crystal; space group; measured; method; result
LaBi3Ti3O12; Pc; -; r2SCAN+rVV10; computed least direct gap 2.93 eV
cubic GeTe; -; GeTe (amorphous): optical gap = 0.7 eV (298 K, Tauc gap); HSE06; "computed least direct gap 0.48 eV; computed band gap with spin-orbit coupling 0.34 eV"
trigonal SrAlSiH; P3m1; band gap = 0.63 eV (powder, optical absorption); HSE06; "computed least direct gap 1.72 eV; computed band gap with spin-orbit coupling 1.13 eV"
monoclinic Bi2In4S9; P21/m; -; r2SCAN+rVV10; computed least direct gap 2.07 eV